First-principles data

Crystal; Symmetry; Case; Functional; Calculated band gap Eg [eV]; measured
barium tin titanium oxide (Ba2SnTiO6); P4/mmm, #123; P = 16 GPa; DFT-HSE06; 3.4; -
Bi2STe2; R3m, #160; P = 1.5 GPa; PBE+D3(BJ); 0.5; Bi2STe2 (R-3m) at ambient pressure: band gap = 0.22 eV (polycrystal, from the Seebeck coefficient against temperature)
AgP2BiSe6; -; atomically thin sheet, ε_biax = +3% in plane; HSE06@PBE; 2.2; -
anti-K2NiF4-type Ba4As2O; -; -; DFT-PBE; 0.6; -